Calculated properties

Crystal & Symmetry & lab value & Functional & Mean atomic volume [Å3/atom] \\
\hline
Sc2O3 & R-3 & Sc2O3 (Ia-3): volume = 11.92 Å³/atom (diffraction) & GGA-PBEsol & 12 \\